DFT results

crystal, space group, functional, result, observed
tetragonal Ta, P-421m, r2SCAN, unscreened free-carrier plasma energy ħω_p 1.75 eV; lowest bare plasma energy over all polarisations 1.66 eV; lowest bulk plasmon energy 21.83 eV; −ε_1/ε_2 at 633 nm 0.05; opaque-surface solar absorptance α_sol 36 %; daylight transmission at 10 nm thickness 16 %, "Ta (Im-3m): plasma energy = 7.2 eV (295 K, Drude fit)"
Ga3Pd2Sr2, C2/m, r2SCAN, elastic constant C46 3.7 GPa, -
YSrBa2S4, P2/m, r2SCAN+rVV10, unscreened free-carrier plasma energy ħω_p 3.31 eV; lowest bare plasma energy over all polarisations 3.13 eV; lowest bulk plasmon energy 1.51 eV; interband absorption onset energy 0.73 eV; transparency bandwidth above the plasmon resonance 2.01 eV; opaque-surface solar absorptance α_sol 67 %, -
HfZr2Pt, Imm2, r2SCAN, Re ε_r at 633 nm wavelength -6.2; absorptive part ε_2 of the complex permittivity for 633 nm light 22, -
Au3AgSc4, R-3m, r2SCAN, reflectance at 450 nm 31 %; reflectance at 550 nm 30 %; reflectance at 633 nm 48 %; reflectance at 650 nm 50 %, -
Mo2NiK2O8, Cmce, r2SCAN+U, ΔE_f -2.0 eV per atom, -
Bi2K2SeS3, P1, r2SCAN+rVV10, average Bader volume of K 20.8 Å³; average Bader volume of Bi 27.4 Å³; average Bader volume of Se 38.3 Å³; average Bader volume of S 34.8 Å³, -
Ca2Ni2In, Cmmm, r2SCAN, "ε″ (interband, 0.5 eV) 50; ε″ (interband, 0.75 eV) 31; ε″ (interband, 1 eV) 27; ε″ (interband, 1.25 eV) 21; ε″ (interband, 1.5 eV) 19; ε″ (interband, 2 eV) 15", -
Ga6PdRhBa2, R-3m, r2SCAN, "ε″ (interband, 0.5 eV) 52; ε″ (interband, 0.75 eV) 45; ε″ (interband, 1 eV) 33; ε″ (interband, 1.25 eV) 34; ε″ (interband, 1.5 eV) 28; ε″ (interband, 2 eV) 21", -
Mo5GeB2, I4/mcm, r2SCAN, V/N 13 Å³ per atom, -
PtIr2Ca2, Immm, r2SCAN, compression modulus 119 GPa, -
Ir4CoFe, Cmc21, r2SCAN, computed band gap including spin-orbit coupling 0.00 eV, -
KBS4O12Cl4, Cc, r2SCAN, unsigned quadrupole coupling constant (QCC) of B 0.103 MHz; highest nuclear quadrupole resonance frequency of boron 0.053 MHz, -
SrIrAs, P213, r2SCAN, elastic constant C11 113 GPa; elastic constant C12 81.9 GPa; elastic constant C44 35.1 GPa, -
Mo2VB2, P4/mbm, r2SCAN, unscreened free-carrier plasma energy ħω_p 4.58 eV; lowest bare plasma energy over all polarisations 3.42 eV; opaque-surface solar absorptance α_sol 39 %; daylight transmission at 10 nm thickness 18 %; hyperbolic bandwidth 0.00 eV; mean interband ε″ (800–2500 nm) 45, -
VNa2PN4, I-4, r2SCAN shifted to the HSE06 gap, n_⊥c (λ = 589 nm) 2.52; c-axis refractive index at 589 nm 2.48, -